Computed values

formula & space group & case & theory & remark & result & experimental value \\
\hline
tetragonal Hf$_3$C$_2$N & I4/mmm & - & PET-OMAD-S (machine-learned potential) & - & energy of formation -1.4 eV/atom & - \\
Ga7N2P4As & R3m & - & MACE-MPA-0 (machine-learned potential) & - & bulk modulus 82 GPa & - \\
tetragonal TiPd$_2$Sn intermetallic & I4/mmm & - & r²SCAN & - & bulk modulus 161 GPa & - \\
tetragonal Ni$_6$Ga$_4$AlIn intermetallic & I4/mmm & - & rMS-RPBEl & - & density of states within about 0.4 eV of the Fermi level 0.432 states/eV per atom & - \\
tetragonal Rb$_2$SeCl$_4$Br$_2$ & I4/mmm & - & r2SCAN+D4 & - & hole mass (harmonic mean over directions) 1.529 m_e & - \\
rhombohedral potassium aluminum sulfide KAlS$_2$ & R$\bar{3}$m & - & HSE06 & - & computed band gap 3.7 eV & - \\
Cd3HgF8 & Pm & - & TM & - & energy of mixing from HgF2 and CdF2 in the Pnma structure 1.532 meV/atom & - \\
Mg6ZnO7 & I4/mmm & +1.6% biaxial strain in the (110) plane & PET-OMAD-S (machine-learned potential) & - & volume 10 Å³/atom & - \\
tetragonal CoPt$_8$ intermetallic & I4/mmm & +1.5% biaxial strain in the (001) plane, other dimensions held & r²SCAN & - & density of states within about 0.2 eV of the Fermi level 1.060 states/eV per atom; spin polarisation near the Fermi level -16.85 %; largest spin moment on one atom 2.370 μB; energy relative to the unstrained cell 11.05 meV/atom; mean in-plane stress, positive in tension 7.552 GPa & - \\
trigonal GeSi$_{10}$C & P3m1 & - & r²SCAN & - & volume 19 Å³/atom & - \\
rhombohedral scandium cadmium oxide Sc$_2$CdO$_4$ & R3m & - & r²SCAN & - & static permittivity 19 & - \\
trigonal platinum mercury sulfide PtHgS$_2$ & P3m1 & - & PBEsol & - & lowest optical phonon at the zone centre (negative if imaginary) 18.72 cm⁻¹ & - \\
CsKBiF6 & P3m1 & - & r²SCAN & doubtful: the cell and its end members may not have kept one structure & energy of mixing from Cs2BiF6 and K2BiF6 in the P-3m1 structure 13.08 meV/atom & - \\
Ga4As2BiP & I-4 & - & mBJ & - & mean electron mass 0.06 m_e & - \\
Be2SSe & P-4m2 & at 4.5 GPa & PBEsol+D3+SOC & - & computed smallest direct gap 2.368 eV & - \\
tetragonal CuAuSn intermetallic & I4/mmm & +3% uniaxial strain along [110] & MACE-MPA-0 (machine-learned potential) & - & volume 19 Å³/atom & - \\
orthorhombic W$_5$Ag intermetallic & Cmmm & -1% biaxial strain in the (001) plane & EAM (force field) & - & energy relative to the unstrained cell 4.771 meV/atom; mean in-plane stress, positive in tension -4.742 GPa & - \\
Sc4As3N & Pm-3m & - & PBEsol & - & shear modulus (Hill average) 67.88 GPa; Young's modulus (Hill average) 167.2 GPa; highest zone-centre vibration of the computed cell 322.1 cm⁻¹; Poisson's ratio (Hill average) 0.231; longitudinal speed of sound in a polycrystal 6.328 km/s; transverse speed of sound in a polycrystal 3.741 km/s & - \\
hexagonal zinc sulphide & P6$_3$mc & +2% biaxial strain in the (0001) plane & SevenNet-0 (machine-learned potential) & - & volume 21 Å³/atom & unstrained ZnS (16-layer polytype, P63mc): volume 19.78 Å³/atom (diffraction) \\
K2CdZnP2 & P-6m2 & - & PBEsol & doubtful: the gap is so narrow that the bands may be inverted & mean electron mass 0.07 m_e & - \\
cubic gallium bismuth antimonide Ga$_4$Bi$_3$Sb & P$\bar{4}$3m & - & optB88-vdW & - & density of states within about 0.4 eV of the Fermi level 0.125 states/eV per atom; energy of mixing from GaSb and GaBi in the F-43m structure 5.322 meV/atom & - \\
trigonal Al$_3$AsSb$_2$ & P3m1 & - & PBEsol & - & transverse speed of sound in a polycrystal 2.770 km/s; elastic Debye temperature 305.5 K & - \\
tetragonal Al$_2$B$_3$N$_5$ & I$\bar{4}$m2 & -2% biaxial strain in the (100) plane & PET-MAD-S 1.6 (machine-learned potential) & - & energy relative to the unstrained cell 14.82 meV/atom; mean in-plane stress, positive in tension -16.24 GPa & - \\
monoclinic V$_3$Zn$_6$Al$_2$Ga intermetallic & C2/m & at 2 GPa & HSE06 & - & computed band gap 0.0 eV & - \\